{"compound": "HfTeSe4", "system": "2D sheet", "method": "HSE06", "electron affinity (EA) [eV]": 4.52}
{"compound": "Pt", "space_group": "I4/mmm", "system": "Au substituting for Pt, 1 in 32", "method": "r²SCAN+SOC", "density of states N(E) averaged over approximately EF ± 0.4 eV [states/eV per atom]": 1.029}
{"compound": "NiSeO3 (100)", "space_group": "Pnma, no. 62", "system": "slab thickness = 11.7 Å", "method": "PBEsol+DMFT", "remark": "not the ground state", "maximum dynamically screened moment of a d shell in the paramagnetic state [μ_B]": 1.893, "max. instantaneous d moment [μ_B]": 1.924}
{"compound": "wurtzite-derived WZn3N4", "system": "Bi-for-Zn substitution (site 2 of 2), 1/12 substitution", "method": "r2SCAN", "net magnetic moment of the simulation cell (spin only) [μ_B]": 1, "max. atomic spin moment ms [μ_B]": 0.128}
{"compound": "Na2CsH2F (010)", "space_group": "Immm, no. 71", "system": "slab thickness = 11.5 Å", "method": "HSE06", "film thickness measured between the outermost atomic centers [Å]": 9.509, "shortest interatomic distance [Å]": 2.166}
{"compound": "RhNaS2", "space_group": "P-3m1, no. 164", "method": "MACE-MPA-0 (machine-learned potential)", "second-order elastic constant C44 [GPa]": 11.05, "polycrystalline Poisson's ratio ν (Hill average)": 0.284, "longitudinal sound speed in the polycrystalline material [km/s]": 4.237, "polycrystalline shear wave velocity [km/s]": 2.326, "elastic Debye temperature θD [K]": 291.3}
{"compound": "PbLiRbCl6", "space_group": "P312, no. 149", "method": "PET-MAD-S 1.6 (machine-learned potential)", "bulk modulus B0 [GPa]": 14}
{"compound": "Al2AgSrSi (010)", "space_group": "Imm2, no. 44", "system": "slab thickness = 4.4 Å", "method": "PBEsol", "vacuum work function [eV]": 3.57}
{"compound": "cubic antiperovskite Ca3GeO", "method": "OFR2", "calculated width of the largest electronic gap close to EF [eV]": 0.213, "calculated energy separation between the highest filled and lowest empty states [eV]": 0.213, "observed": "Ca3GeO (Imma): optical gap = 0.8 eV (from a Tauc plot for a direct gap, at room temperature, by diffuse reflectance, on a pressed powder)"}
{"compound": "TaMg2N3 (100)", "space_group": "Cmc21, no. 36", "system": "slab thickness = 5.1 Å", "method": "optB86b-vdW", "calculated min. direct gap [eV]": 2.454}
{"compound": "CsKS", "space_group": "P4/nmm", "system": "(100) surface, 10.1 Å film", "method": "HSEsol", "calculated min. direct gap [eV]": 2.551}
{"compound": "MnYC2 (11-20)", "space_group": "P63/mmc, no. 194", "system": "slab thickness = 6.7 Å", "method": "r2SCAN", "remark": "doubtful", "vacuum work function [eV]": 2.70}
{"compound": "ZnMgSe2", "space_group": "P3m1, no. 156", "system": "neutral vacant Zn site (site 2 of 3), 36 atoms per supercell, pure elements as reference", "method": "PBEsol+D3(BJ)", "remark": "doubtful: it includes the strain energy of another functional's geometry", "ΔEf [eV]": 3.55}
{"compound": "In6Ag3Sr2 (10-10)", "space_group": "P-62m, no. 189", "system": "slab thickness = 7.3 Å", "method": "HSE06", "remark": "doubtful", "density of states N(E) averaged over approximately EF ± 0.2 eV [states/eV per atom]": 0.285}
{"compound": "NiPd5", "space_group": "R32, no. 155", "system": "Co-for-Pd substitution (next to 3 Ni and 9 Pd), 1/20 substitution", "method": "PBEsol", "density of states N(E) averaged over approximately EF ± 0.4 eV [states/eV per atom]": 1.602, "spin polarization near the Fermi level [%]": -44.32, "net magnetic moment of the simulation cell (spin only) [μ_B]": 11.78, "max. atomic spin moment ms [μ_B]": 2.195}
{"compound": "Al2VTi (100)", "space_group": "I4/mmm, no. 139", "system": "slab thickness = 9.6 Å", "method": "r2SCAN", "specific surface energy [J m⁻²]": 1.93}